Simulation summary

| formula | space group | system | method | remark | ΔH_f [eV atom⁻¹] | experiment |
|---|---|---|---|---|---|---|
| RuTl2 | I41/amd | - | GGA-PBEsol | doubtful: it includes the strain energy of another functional's geometry | 0.6 | - |
| GaZrSrSb | #38 | - | SevenNet-0 (machine-learned potential) | doubtful: it relaxed to a cell whose proportions differ from the given one's by over 8% | -0.5 | - |
| RhTaTe4 | - | isolated sheet | PET-OMat-S (machine-learned potential) | - | -0.4 | - |
| Zr3Ge3N8 | #5 | - | PET-MAD-S 1.6 (machine-learned potential) | - | -0.9 | - |
| CuCoSbP | #156 | - | r²SCAN | - | 0.0 | - |
| InGa6ScN8 | P-42m | - | LDA | doubtful: it includes the strain energy of another functional's geometry | -0.7 | - |
| Mg2SSe | F-43m | - | GGA-PBE | - | -1.3 | - |
| CdRbBr3 | #194 | - | GGA-PBEsol | - | -1.3 | CdRbBr3 (Pnma): formation enthalpy = -727 kJ/mol (by solution calorimetry) |
| HgMgTe2 | #156 | - | MACE-MPA-0 (machine-learned potential) | - | -0.5 | - |
| TiNbSr2O6 | #87 | - | optB88-vdW | doubtful: it includes the strain energy of another functional's geometry | -3.3 | - |
| BN | #225 | - | optB88-vdW | - | 0.2 | BN (hexagonal, P63/mmc): formation enthalpy = -254.4 kJ/mol (298 K) |
| MnSnS3 | R3 | - | r²SCAN | doubtful: it includes the strain energy of another functional's geometry | -0.6 | - |
| CuNi3 | #65 | - | BLYP | doubtful: it includes the strain energy of another functional's geometry | 0.1 | - |
| Zr3SiO4 | #44 | - | GGA-PBEsol | - | -2.2 | - |
| HfCrNO | R3m | - | GGA-PBEsol | - | -1.6 | - |
| In2Sc2YN5 | #160 | - | GGA-PBE | - | -0.9 | - |
| NbPI | #187 | - | PBE+D3(BJ) | - | -0.3 | - |
| Cu2MoTi | #99 | - | rSCAN | doubtful: it includes the strain energy of another functional's geometry | 0.1 | - |
| SnGeSiO6 | P2 | - | GGA-PBE | - | -1.9 | - |
| Zr3Al4C6 | #166 | - | GGA-PBEsol | - | -0.5 | - |
| Sn2SiC | Cm | - | LDA | - | 0.6 | - |
| Fe3Cr3Ge2 | #187 | - | MACE-MPA-0 (machine-learned potential) | - | 0.0 | - |
| Ta2MgSrN4 | #119 | - | PET-OMat-S (machine-learned potential) | - | -0.8 | - |
| RuFe | #123 | - | r2SCAN+rVV10 | doubtful | 0.5 | - |